* alpha-SnO [P4/nmm], +1% biaxial strain in the (001) plane: LDA calculated band gap 0.0 eV; vs measured: unstrained SnO (P4/nmm): band gap 0.7 eV
* yttrium niobate [P2₁/c, no. 14]: GGA-PBEsol volume per atom 13 Å3/atom; vs measured: YNbO4 (C2/c): volume 12.22 Å³/atom (diffraction)
* LiBi8InTe14 [P2/m], -1.5% uniaxial strain along [010]: PBE+D3(BJ) calculated band gap 0.0 eV
* NiZnGe₂ [P3̄m1, no. 164], on the lattice of NiZnSn2: GGA-PBEsol electronic density of states at the Fermi level N(EF) 0.474 states/eV per atom, mean Fermi velocity ⟨vF⟩ 6.647 10⁵ m/s
* AlB2-type titanium diboride [P6/mmm, no. 191], -2% biaxial strain in the (11-20) plane: r²SCAN density of states within about 0.2 eV of the Fermi energy 0.116 states/eV per atom, elastic strain energy 14.97 meV/atom, avg. in-plane stress (+ = tension) -14.26 GPa
* ordered MgS₀.₅Se₀.₅ [R3̄m, no. 166], +2.4% biaxial strain in the (11-20) plane: PBEsol+D3(BJ) volume per atom 19 Å3/atom
* SbBN₂ [P6̄m2, no. 187]: LDA volume per atom 12 Å3/atom
* BSb [P-6m2]: rev-vdW-DF2 mass density 4.816 g/cm³, average nearest-neighbor distance ⟨dNN⟩ 2.157 Å, lattice constant a 3.736 Å, c-axis length 7.564 Å, average Sb-site bond length (3 nearest neighbors) 2.157 Å
* boron nitride [Fmm2, no. 42], -0.75% biaxial strain in the (010) plane: rev-vdW-DF2 (remark: without LO-TO splitting) highest optical phonon frequency at Γ 1384 cm^-1; vs measured: unstrained BN (hexagonal, AA' stacking, P63/mmc): highest zone-centre phonon 1367 cm⁻¹ (infrared spectroscopy)
* Nb4Hf2C3 [C2/m]: GGA-PBE formation energy from the elements -0.6 eV per atom
* ordered Al₀.₅Ga₀.₅Sb [P3m1, no. 156]: SCAN volume per atom 29 Å3/atom
* TiMo [Cmmm]: EAM (force field) (remark: doubtful: it relaxed to a cell whose proportions differ from the given one's by over 8%) Voigt–Reuss–Hill shear modulus 74.22 GPa, E_Hill 193.9 GPa, VRH Poisson's ratio 0.306, longitudinal acoustic velocity (polycrystalline average) 6.065 km/s, polycrystalline shear wave velocity 3.204 km/s, Debye temperature from elastic wave velocities 418.7 K
* Ba4BiSb [I4mm], -1.6% biaxial strain in the (001) plane: GGA-PBE out-of-plane strain ε⊥ for the (001) orientation 0.755 %
* CuInHf₂O₆ [P4/mmm, no. 123]: GGA-PBE (remark: doubtful) density of states within about 0.2 eV of the Fermi energy 0.216 states/eV per atom
* Sr2HfZrO6 [I4/m]: GGA-PBEsol volume per atom 14 Å3/atom
* rock-salt scandium monoselenide [Fm3̄m, no. 225]: GGA-PBEsol (remark: without LO-TO splitting) highest optical phonon frequency at Γ 247 cm^-1